{"formula": "GaAlSb2", "sg": "R3m", "case": "at 4 GPa", "xc": "HSE12s", "theoretical energy gap [eV]": 1.32}
{"formula": "TaSi", "sg": "Pnma", "case": "+1% [001] uniaxial strain, lateral dimensions fixed", "xc": "r2SCAN", "theoretical energy gap [eV]": 0.00}
{"formula": "PbSnO₃", "sg": "R3̄", "xc": "v2-sregTM", "theoretical energy gap [eV]": 3.25, "measured": "PbSnO3 (Fd-3m): band gap 2.8 eV (powder, UV-vis diffuse reflectance)"}
{"formula": "MgCd2Hg2Te5", "sg": "Imm2", "xc": "PBEsol", "theoretical energy gap [eV]": 0.27}
{"formula": "Pd3CuNi2In6", "sg": "R-3", "xc": "PBEsol", "theoretical energy gap [eV]": 0.00}
{"formula": "MgGa2GeO6", "sg": "R3", "xc": "DD-r2SCANH", "theoretical energy gap [eV]": 6.36}
{"formula": "Ta₃Rh₅", "sg": "Amm2", "case": "constrained to the Mo₃Rh₅ lattice", "xc": "HSE06", "theoretical energy gap [eV]": 0.00}
{"formula": "Ba₂SF₂", "sg": "P3̄m1", "case": "constrained to the Sr₂SF₂ lattice", "xc": "WC", "theoretical energy gap [eV]": 3.32}
{"formula": "KTaO₃", "sg": "Pm3̄m", "case": "+2.4% [001] uniaxial strain, lateral dimensions fixed", "xc": "HSE06", "theoretical energy gap [eV]": 3.47, "measured": "unstrained KTaO3 (perovskite, Pm-3m): band gap 3.5 eV (approximate)"}
{"formula": "Ba2AgCuAs2", "sg": "P-6m2", "xc": "HSE06", "theoretical energy gap [eV]": 0.59}
{"formula": "WNi4Cu", "sg": "F-43m", "xc": "HISS+SOC", "theoretical energy gap [eV]": 0.00}
{"formula": "Ag2HfCl2Br4", "sg": "C2/m", "xc": "LDA", "theoretical energy gap [eV]": 1.76}